AgCN (R3m), +0.5% biaxial strain in the (11-20) plane; TPSSh; theoretical bandgap energy: 4.28 eV
Ga₄GeO₄ (Cmc2₁), on the lattice of Al4GeO4; DFT-HSE06; theoretical bandgap energy: 3.25 eV
Ag2ScAlO4 (R-3m); LDA+U; theoretical bandgap energy: 1.58 eV
AlGaIn₂N₄ (Amm2), +1% uniaxial strain along [100], other dimensions held; revTPSS; theoretical bandgap energy: 0.47 eV
Xe (P6₃/mmc); HSEsol; theoretical bandgap energy: 7.32 eV [experiment: Xe (Fm-3m): band gap = 9.3 eV (exciton series limit in absorption and reflection)]
As4Se5 (P21/m), on the lattice of As4S5; GW (G0W0@r²SCAN); theoretical bandgap energy: 2.03 eV
As₃PbPd₄Sr₂ (P-4m2); MS-B86bl; theoretical bandgap energy: 0.00 eV
Pt2ZnGe2 (P-3m1), at 8 GPa; HSE03; theoretical bandgap energy: 0.00 eV
S₈Ti₅Zr (Cmmm), -1.5% uniaxial strain along [001]; optB88-vdW; theoretical bandgap energy: 0.00 eV
HfTi4N5 (I4/mmm), +1.5% uniaxial strain along [110]; DFT-PBEsol; theoretical bandgap energy: 0.00 eV
Ti (P6/mmm); DFT-HSE06; theoretical bandgap energy: 0.00 eV [experiment: Ti (P63/mmc): band gap = 0 eV (a metal, no gap)]
Ga₃In₅SSe₇ (P3m1), +1.6% biaxial strain in the (0001) plane; GW (G0W0@PBEsol) (remark: doubtful: a single step from semilocal orbitals may not be sound here); theoretical bandgap energy: 0.90 eV
CaI₆K₂Pb (Fm-3m), on the lattice of K2CaPbBr6; DFT-PBEsol; theoretical bandgap energy: 2.91 eV
Al₅CuS₂Se₆ (R3m); DFT-HSE06; theoretical bandgap energy: 1.81 eV
GdO₄V (I4₁/amd), +1.5% biaxial strain in the (100) plane; DFT-HSE06; theoretical bandgap energy: 4.39 eV
Al₆CuRu₂ (Immm); DFT-r2SCAN; theoretical bandgap energy: 0.00 eV
AgNi₃SbSn₂ (Cm), at 12 GPa; DFT-r2SCAN; theoretical bandgap energy: 0.00 eV
C13H17Br2N5O2Pt (P-1), on the lattice of C13H17Cl2N5O2Pt; HSE06+D3(BJ); theoretical bandgap energy: 2.81 eV
AlInPSb (P2₁/m); SG4; theoretical bandgap energy: 0.00 eV
Nb₂Ni (Fmmm), on the lattice of Nb2Pd; rVV10; theoretical bandgap energy: 0.00 eV
cubic BaTiO3 (Pm-3m), -2.4% biaxial strain in the (001) plane; DFT-r2SCAN; theoretical bandgap energy: 2.16 eV [experiment: unstrained BaTiO3 (Pm-3m): band gap = 3.41 eV (thermal gap from high-temperature equilibrium conductivity (above 600 C), conductivity minimum vs PO2)]
Al₃Ta₂ (C2/m); DFT-r2SCAN; theoretical bandgap energy: 0.00 eV
In2Ga3As3Sb2 (R3m), on the lattice of In2Ga3P3Sb2; DFT-HSE06; theoretical bandgap energy: 0.00 eV
LuNiSi (I41md), on the lattice of CeNiSi; DFT-PBEsol; theoretical bandgap energy: 0.00 eV